Simulation summary

- Mn2NiCu (space group #139), (213) surface plane: DFT (r2SCAN) workfunction 4.20 eV
- NaAlTe2 (space group #122): diffusion Monte Carlo on cohesion (with LDA's fixed nodes) E_coh (DMC) 3.24 eV atom⁻¹
- ScSb (scandium antimonide) (space group #194): r2SCAN+rVV10 magnetization M 0.00 Bohr magnetons per atom
- FeTiAsSe2 (space group #10): r2SCAN+rVV10 theoretical band-gap energy 0.00 eV
- AgMn2AlTe4 (space group #82): r2SCAN+rVV10 shear modulus G 14 GPa, elastic modulus 38 GPa
- KCuMnS2 (space group #119): hybrid DFT (HSE06) theoretical band-gap energy 2.95 eV
- Fe8AlGe2Si8 (space group #123): DFT (r2SCAN) E_f -0.19 eV atom⁻¹
- SrAlO2F (space group #33): DFT (r2SCAN) E_f -3.48 eV atom⁻¹
- Fe2TiO5 (ferric titanate) (space group #9): r2SCAN+U mass density 4.80 g/cc, energy above the convex hull of competing phases 61 meV/atom; vs measured: Fe2TiO5 (pseudobrookite, Cmcm): density = 4.36 g/cm³
- BaIr5B3 (space group #5): DFT (r2SCAN) E_f -0.40 eV atom⁻¹
- SnTa2O6 (space group C2/c): DFT (r2SCAN) atomic volume 13.0 Å³/atom; vs measured: SnTa2O6 (Cc): volume = 12.85 Å³/atom (diffraction)
- AlGeSe (space group #164): r2SCAN+rVV10 (remark: the crystal is unstable) reaction energy ΔE_rxn for decomposition releasing Se(s) 1.73 eV per Se atom
- L10 iron palladium, (201) surface plane: DFT (r2SCAN) workfunction 4.36 eV
- Y5Cu6 (space group Cmmm): DFT (r2SCAN) mass density 6.02 g/cc, energy above the convex hull of competing phases 18 meV/atom, E_coh 4.22 eV atom⁻¹, density of states at the Fermi level 0.68 per eV per atom
- Sc5CoSn3 (space group #193): DFT (r2SCAN) maximum atomic magnetic moment μ_max 1.36 μB, saturation magnetisation μ_0M_s 0.05 T, magnitude of the spin polarization at the Fermi level 0.00 %, energy of the lowest non-ferromagnetic order relative to the ferromagnetic state 39 meV per magnetic atom
- Sr3Al2As4 (space group C2/c): DFT (r2SCAN) mass density 4.22 g/cc, energy above the convex hull of competing phases -39 meV/atom, E_coh 3.84 eV atom⁻¹; vs measured: density = 4.259 g/cm³ (monoclinic, 200 K, from X-ray cell)
- YTi15O24 (space group #8): r2SCAN+U mass density 4.28 g/cc, energy above the convex hull of competing phases 42 meV/atom
- LaCO (space group C2/m): r2SCAN+rVV10 E_f -2.15 eV atom⁻¹; vs measured: formation enthalpy = -1339 kJ/mol for La2O2C2, or -2.313 eV/atom (CO equilibrium pressure over La2O3 + C)
- La2CuNiO5 (space group C2/m): r2SCAN+U maximum atomic magnetic moment μ_max 1.59 μB, saturation magnetisation μ_0M_s 0.00 T, energy of the lowest non-ferromagnetic order relative to the ferromagnetic state -81.1 meV per magnetic atom
- YIn3O6 (space group P2/c): DFT (r2SCAN) theoretical band-gap energy 2.25 eV
- ScVAsSe2 (space group P4/nmm): r2SCAN+rVV10 E_f -1.05 eV atom⁻¹
- GaTaO4 (gallium tantalate) (space group #88): hybrid DFT (HSE06) theoretical band-gap energy 4.91 eV; vs measured: GaTaO4 (P2/c): band gap = 4.61 eV (powder, diffuse reflectance)
- Pd2HgPb (space group #225): r2SCAN+rVV10 bulk elastic modulus 120 GPa
- Co2Al2S5 (space group I-4): r2SCAN+rVV10 atomic volume 17.4 Å³/atom
- MgVSiO4 (space group #62), (100) surface plane: DFT (r2SCAN) IP 2.22 eV
- AuGeSe3 (space group #14): r2SCAN+rVV10 theoretical direct band gap 0.29 eV
- Gd6WO12 (space group #148): DFT (r2SCAN) mass density 8.18 g/cc, energy above the convex hull of competing phases -19 meV/atom, E_coh 7.00 eV atom⁻¹
- Ga(HF2)F2 (space group #14): r2SCAN+rVV10 E_f -2.50 eV atom⁻¹
- YAu3P2 (space group #8): r2SCAN+rVV10 mass density 9.75 g/cc, energy above the convex hull of competing phases 86 meV/atom, E_coh 4.39 eV atom⁻¹, density of states at the Fermi level 0.24 per eV per atom
- CoSnF7 (space group #2): r2SCAN+U+rVV10 E_f -2.40 eV atom⁻¹
- NiTiTe4 (space group #11): r2SCAN+rVV10 (remark: the magnetic order is undecided) magnetization M 0.06 Bohr magnetons per atom
- Pb2SnO4 (space group Pbam): r2SCAN+rVV10 shear modulus G 16 GPa, elastic modulus 43 GPa